Calculated properties

HfSSe in P3m1, two-dimensional crystal, 3 layers
functional: rVV10
theoretical bandgap: 0.65 eV

Sr₂AgAuBi₂ in P6̄m2, (112̄0) surface plane, 7.4 Å film
functional: HSE06+D3(BJ)
remark: doubtful: the step to a band edge, which was taken from another method's bands, may not hold here
theoretical bandgap: 0.00 eV

W2SSe3 in C2/m
functional: rev-vdW-DF2
theoretical bandgap: 0.90 eV

W₃MoO₈ in Imm2
functional: HSE03
theoretical bandgap: 1.16 eV

PdNiGeSi in Pmn2₁, (100) surface plane, 6.9 Å film
functional: LDA
theoretical bandgap: 0.00 eV

HfGeSi4N8 in Pm
functional: HSE06@PBE
theoretical bandgap: 4.13 eV

HfTiN₂Cl₂ in P2₁/m, two-dimensional crystal, 2 layers
functional: revPBE
theoretical bandgap: 1.05 eV

NaLiTa₂O₆ in R3
functional: LDA
theoretical bandgap: 3.46 eV

SnGeS2Se2 in Pm, sheet, 2 layers
functional: HSE06@PBE
theoretical bandgap: 0.80 eV

SiSn in F4̄3m, (110) surface plane, 4.3 Å film, hydrogen-capped
functional: LDA
theoretical bandgap: 2.06 eV

SnGeO₄ in P2₁2₁2, (010) surface plane, 7.7 Å film
functional: GGA-PBE
theoretical bandgap: 1.27 eV

2H-WTe2 in P63/mmc, sheet, 1 layer
functional: rev-vdW-DF2
theoretical bandgap: 1.12 eV
expt.: WTe2 (1T'): band gap 0.06 eV (monolayer, film, epitaxial, approximate, spin-orbit gap, STS and ARPES)

Ca2Ir2SO5 in Cm
functional: GGA-PBE
theoretical bandgap: 0.00 eV

AgAlTe2 in I-42d, (110) surface, 8.8 Å film
functional: HSE06@PBE
theoretical bandgap: 2.10 eV
expt.: bulk AgAlTe2 (I-42d): band gap 2.27 eV (300 K, room-temperature measurement quoted from Tell et al.)

YSc₅N₆ in C2/m, (100) surface plane, 14.3 Å film
functional: PW91
theoretical bandgap: 0.00 eV

CuAuSn in I4/mmm, (001) surface plane, 19.4 Å film
functional: GGA-PBE
theoretical bandgap: 0.00 eV